DFT results

Crystal & Symmetry & System & Method & Remark & Result & experiment \\
\hline
Cs2Cd2SnTe4 & C2/m & -3% uniaxial strain along [100] & DFT (PBEsol) & - & lowest zone-center optical phonon frequency (negative if imaginary) 35.31 cm^-1; average ε$_∞$ 8.396; mean long-wavelength refractive index 2.897 & - \\
MgRuGa & No. 107 & - & HISS & - & lowest zone-center optical phonon frequency (negative if imaginary) 166.2 cm^-1 & - \\
YTiIr$_2$ & No. 123 & - & HSE06 hybrid DFT & - & lowest zone-center optical phonon frequency (negative if imaginary) 87.21 cm^-1 & - \\
Sc$_2$ZrPdPt$_2$ & No. 15 & under biaxial strain of +1% in the (001) plane & DFT (PBEsol) & - & lowest zone-center optical phonon frequency (negative if imaginary) -56.56 cm^-1 & - \\
Fe$_2$PtPd & No. 123 & under biaxial strain of +1.6% in the (001) plane & HISS & doubtful: it relaxed to a cell whose proportions differ from the given one's by over 8% & lowest zone-center optical phonon frequency (negative if imaginary) 124.0 cm^-1 & - \\
rhombohedral BiAlO3 & R3c & - & DFT (PBEsol) & - & lowest zone-center optical phonon frequency (negative if imaginary) 81.43 cm^-1; Tr(κ$_L$)/3 at 300 K 4.935 W/m·K; in-plane (⊥ c) lattice thermal conductivity at 300 K 4.844 W/m·K; directionally averaged lattice thermal conductivity at 300 K without isotope scattering 4.936 W/m·K & - \\
tetradymite-type Bi2Te2Se & R-3m & +3% uniaxial strain along [1-100], other dimensions held & GFN1-xTB (tight binding) & - & lowest zone-center optical phonon frequency (negative if imaginary) 39.84 cm^-1 & - \\
Ta$_2$NbC$_2$Si & No. 107 & - & PET-MAD-S 1.6 (machine-learned potential) & - & lowest zone-center optical phonon frequency (negative if imaginary) 81.96 cm^-1 & - \\
GeS$_2$ & No. 14 & - & r²SCAN+D3(BJ) & - & lowest zone-center optical phonon frequency (negative if imaginary) 63.20 cm^-1 & - \\
Cs$_2$CaCl$_2$I$_2$ & No. 139 & - & r2SCAN meta-GGA & - & lowest zone-center optical phonon frequency (negative if imaginary) 30.83 cm^-1; average ε$_∞$ 2.842; mean long-wavelength refractive index 1.686; birefringence Δn (n$_e$ − n$_o$) 0.021 & - \\
SnCl$_3$Br & No. 31 & at a pressure of 1.5 GPa & PET-OMat-S+D3(BJ) (machine-learned potential) & - & lowest zone-center optical phonon frequency (negative if imaginary) 37.05 cm^-1 & - \\
LuZnNO & No. 123 & - & r2SCAN meta-GGA & - & lowest zone-center optical phonon frequency (negative if imaginary) -129.6 cm^-1 & - \\
Cs$_2$NaGaBr$_6$ & No. 225 & - & r²SCAN+D3(BJ)-ATM & - & lowest zone-center optical phonon frequency (negative if imaginary) 26.83 cm^-1; average ε$_∞$ 3.269; mean long-wavelength refractive index 1.808; birefringence Δn (n$_e$ − n$_o$) 0.000 & - \\
hexagonal ZnTe & No. 186 & under biaxial strain of +0.75% in the (10-10) plane & DFT (PBEsol) & - & lowest zone-center optical phonon frequency (negative if imaginary) 40.36 cm^-1; Tr(κ$_L$)/3 at 300 K 16.69 W/m·K; in-plane (⊥ c) lattice thermal conductivity at 300 K 16.60 W/m·K; lattice thermal conductivity in the c direction at 300 K 16.87 W/m·K; directionally averaged lattice thermal conductivity at 300 K without isotope scattering 17.26 W/m·K & unstrained ZnTe (F-43m): thermal conductivity = 18 W/(m K) (300 K), thermal conductivity = 0.18 W/(cm K) (300 K, lattice part) \\
PbCd$_2$Te$_3$ & No. 9 & - & r2SCAN meta-GGA & - & lowest zone-center optical phonon frequency (negative if imaginary) 17.34 cm^-1; average ε$_∞$ 7.973; mean long-wavelength refractive index 2.824 & - \\
TlCu$_2$Bi & No. 59 & - & r2SCAN meta-GGA & - & lowest zone-center optical phonon frequency (negative if imaginary) 37.88 cm^-1 & - \\
HfScAu$_8$Zn$_2$ & No. 2 & at a pressure of 4.5 GPa & DFT (PBEsol) & - & lowest zone-center optical phonon frequency (negative if imaginary) 44.24 cm^-1 & - \\
Pd2AuZn3 & P4/mmm & +0.5% biaxial strain in the (001) plane & DFT (PBEsol) & - & lowest zone-center optical phonon frequency (negative if imaginary) 62.51 cm^-1 & - \\
Ba$_5$Te$_3$SSe & No. 8 & +5.4% shear, axes [001] and [010] & DFT (PBEsol) & - & lowest zone-center optical phonon frequency (negative if imaginary) 43.11 cm^-1 & - \\
layered LiNbO$_2$ & - & -2% uniaxial deformation along [11-20] & r2SCAN meta-GGA & - & lowest zone-center optical phonon frequency (negative if imaginary) 70.82 cm^-1; average ε$_∞$ 8.192; mean long-wavelength refractive index 2.862 & - \\
Be$_2$Mg$_2$SeTe$_3$ & No. 160 & - & r2SCAN meta-GGA & - & lowest zone-center optical phonon frequency (negative if imaginary) 31.44 cm^-1; average ε$_∞$ 5.677; mean long-wavelength refractive index 2.383; birefringence Δn (n$_e$ − n$_o$) -0.040 & - \\
TaSi$_7$C$_2$Ge$_6$ & No. 44 & - & DFT (PBEsol) & - & lowest zone-center optical phonon frequency (negative if imaginary) -55.97 cm^-1 & - \\
MgSc$_2$Co$_2$ & No. 71 & at a pressure of 1.5 GPa & DFT (PBEsol) & - & lowest zone-center optical phonon frequency (negative if imaginary) 129.0 cm^-1 & - \\
CaAg$_4$P$_2$ & No. 65 & (001) plane strained biaxially by +1.6%, remaining dimensions unchanged & HSE06 hybrid DFT & - & lowest zone-center optical phonon frequency (negative if imaginary) 61.33 cm^-1 & - \\